First-principles data

According to PBE, neutral v_Sc in LaScAl₂O₆ (Imm2, #44) (40-atom cell, from the pure elements) has a formation energy E_f of 11.25 eV.
According to PBEsol+D3, a freestanding sheet of BiSb₅Se₃Te₆ (Cm, #8) (2 layers) has an ionization potential of 4.82 eV.
At the PBE level, the (100) facet of NiPt (C2/m, #12) (8.7 Å film) shows a net magnetization of 0.56 μ_B/atom.
According to PBEsol, the (110) facet of stannous sulfide (Pnma, #62) (9.4 Å film) has an ionization potential of 5.04 eV. Experiment gives SnS (Pnma) an ionisation energy of 4.71 eV (single crystal, 300 K, XPS).
At the LDA level, NaLiTaNbO₆ (R3, #146) (remark: doubtful: it includes the strain energy of another functional's geometry) shows a ΔE_mix vs. R3 Li₂TaNbO₆ and R3 Na₂TaNbO₆ of 18.19 meV atom⁻¹.
At the PBE level, neutral Iᵢ in La₂Al₂I (P6₃/mmc, #194) (40-atom cell) shows a DOS near EF (about ±0.4 eV) of 0.530 states/eV per atom.
According to PBE, RbYS₂ (R-3m, #166) has a mean atomic volume of 27.6 Å³/atom. Measurements on it find a volume of 26.95 Å³/atom (302 K, diffraction).
At the PBE level, the (111) surface of CaSr3 (Pm-3m) (3.4 Å film) shows a workfunction of 2.65 eV.
At the SevenNet-l3i5 (machine-learned potential) level, Hg_Cd (site 3 of 3) in CdZnTe₂ (P3m1, #156) (1 in 12) shows a substitution energy E_sub of 0.63 eV.
According to HSE06@PBE, rock-salt NaCl (Fm-3m, #225) has a theoretical maximum gap around the Fermi energy of 6.506 eV and a theoretical gap between the highest occupied and lowest unoccupied levels of 6.506 eV. In the lab, NaCl (Fm-3m) shows a band gap of 9.0 eV.
According to HSE06, a freestanding sheet of copper indium ditelluride (P-4m2, #115) (1 layer) has a theoretical smallest direct gap of 1.772 eV. As measured, bulk CuInTe2 (I-42d) has a band gap of 1.06 eV.
According to PBE+D3, neutral Gaᵢ in InGa₂SbAs₂ (P3m1, #156) (24-atom cell) has a DOS near EF (about ±0.4 eV) of 0.118 states/eV per atom.
According to r2SCAN, neutral v_Ti (4-fold site) in Ti₂Ni₂AlP (R3m, #160) (24-atom cell, from the pure elements) has a formation energy E_f of 3.50 eV.
According to r2SCAN, the (010) surface of V2O5 (Pmmn) (5.8 Å film) has an electron affinity of 5.23 eV. Measurements on V2O5 (Pmmn) find an electron affinity of 6.46 eV.
According to HSE06@PBE, the (010) surface of InGaAlP3 (Imm2) (4.0 Å film) has a theoretical smallest direct gap of 2.521 eV.
At the PBE+rVV10L level, a sheet of PtSSe (P21/m) (2 layers) shows a theoretical smallest direct gap of 0.933 eV.